First-principles data

| formula | space group | system | method | remark | result | measured |
|---|---|---|---|---|---|---|
| L12 Fe3Pt | Pm-3m | - | RPBE | - | V/N 13.5 Å^3/atom | volume 14.49 Å³/atom (diffraction) |
| rock-salt lead sulfide | - | - | GW (G0W0@PBE) | - | calculated minimum vertical band gap 0.537 eV | smallest direct gap 0.41 eV (rocksalt, 300 K, direct) |
| L12 Fe3Ga | - | - | GGA-PBE | - | density of states N(E) averaged over approximately EF ± 0.2 eV 0.432 states/eV per atom; average Fermi velocity 2.868 10⁵ m/s; degree of spin polarisation around EF -35.02 %; largest on-site spin moment 2.365 μB | Fe3Ga (Fm-3m): ordered moment 2.18 μB (for Fe, 298 K, site D) |
| Ti2PdZn | P4/mmm | -1% biaxial strain in the (001) plane | GGA-PBEsol | - | cell length a 3.157 Å; unit-cell edge length c 6.038 Å; volumetric mass density 7.381 g/cm^3; average nearest-neighbor distance 2.691 Å; minimum first-shell distance around Zn 2.686 Å; longest Zn–X distance (X = first-shell neighbor) 3.157 Å | - |
| HfGeSi4N8 | Pm | - | GGA-PBEsol | - | calculated bandgap energy 2.83 eV | - |
| HfTa3C4 | Pm-3m | - | r2SCAN meta-GGA | - | V/N 11.4 Å^3/atom | - |
| KInClBr | P4mm | +2% biaxial strain in the (100) plane | GW (G0W0@PBE) | - | calculated minimum vertical band gap 4.324 eV | - |
| cubic perovskite barium zirconate | - | - | PET-OMAD-S (machine-learned potential) | - | V/N 14.6 Å^3/atom | volume 14.73 Å³/atom (diffraction) |
| cubic perovskite SrNbO3 | Pm-3m | +1.2% biaxial strain in the (001) plane | GGA-PBEsol | doubtful | energy difference ΔE with respect to the unstrained lattice 4.409 meV per atom | - |
| Mn2CoNi | Pmmm | - | GGA-PBEsol | not the ground state | net spin moment 0.61 μB/atom | - |
| LiAu | I41/amd | - | GGA-PBEsol | - | ΔEf -0.46 eV/atom | - |
| TaWSi4 | C2/m | - | rev-vdW-DF2 | - | density of states N(E) averaged over approximately EF ± 0.2 eV 0.238 states/eV per atom | - |
| TiSeTe | P-6m2 | -1.5% biaxial strain in the (0001) plane | rev-vdW-DF2 | - | density of states N(E) averaged over approximately EF ± 0.2 eV 0.651 states/eV per atom; energy difference ΔE with respect to the unstrained lattice 3.506 meV per atom; mean in-plane normal stress in the tension-positive convention -1.414 GPa | - |
| ordered W0.5Mo0.5Se1.75Te0.25 | P3m1 | - | GFN1-xTB (tight binding) | doubtful: it relaxed to a cell whose proportions differ from the given one's by over 8% | orientationally averaged effective hole mass (harmonic average) 0.729 m₀; polycrystalline shear modulus in the Voigt-Reuss-Hill approximation 34.01 GPa; modulus of elasticity (Hill average) 84.24 GPa; elastic stiffness c11 156.1 GPa; elastic stiffness c12 18.70 GPa | - |
| PbTeO3 | P21/m | - | r2SCAN meta-GGA | - | orientationally averaged effective hole mass (harmonic average) 1.305 m₀ | - |
| Si2C | P3m1 | at 2 GPa | GGA-PBEsol | - | cell length a 3.042 Å; unit-cell edge length c 18.61 Å; volumetric mass density 3.036 g/cm^3; average nearest-neighbor distance 1.977 Å; minimum first-shell distance around Si 1.867 Å; longest Si–X distance (X = first-shell neighbor) 2.566 Å | - |
| ordered WS0.75Te1.25 | Pm | +2% uniaxial strain along [010] | vdW-DF-cx | - | density of states N(E) averaged over approximately EF ± 0.4 eV 0.271 states/eV per atom | - |
| hcp zirconium | - | - | WC | - | density of states N(E) averaged over approximately EF ± 0.2 eV 1.024 states/eV per atom | - |
| Sn4Ge7Si | P3m1 | - | GFN1-xTB (tight binding) | - | polycrystalline shear modulus in the Voigt-Reuss-Hill approximation 17.12 GPa; modulus of elasticity (Hill average) 46.96 GPa; elastic stiffness c11 79.72 GPa; elastic stiffness c12 49.29 GPa; elastic stiffness c13 45.81 GPa; elastic stiffness c33 113.6 GPa | - |
| wurtzite aluminum nitride | P63mc | - | PET-OMat-S (machine-learned potential) | - | V/N 10.6 Å^3/atom | volume 10.43 Å³/atom (diffraction) |
| HfTi5N6 | P-6m2 | - | PET-MAD-S 1.6 (machine-learned potential) | - | V/N 9.8 Å^3/atom | - |
| NaCu4Sb2 | R-3m | - | r2SCAN meta-GGA | - | density of states N(E) averaged over approximately EF ± 0.2 eV 0.236 states/eV per atom | - |
| PbSnO3 | Amm2 | - | GGA-PBE | without LO-TO splitting | maximum zone-center phonon frequency (no LO-TO splitting) 607 cm⁻¹ | - |
| CoAg | P-6m2 | -3.6% uniaxial strain along [1-100] | GGA-PBE | - | density of states N(E) averaged over approximately EF ± 0.2 eV 1.043 states/eV per atom; average Fermi velocity 3.180 10⁵ m/s; degree of spin polarisation around EF -72.49 %; largest on-site spin moment 1.798 μB | - |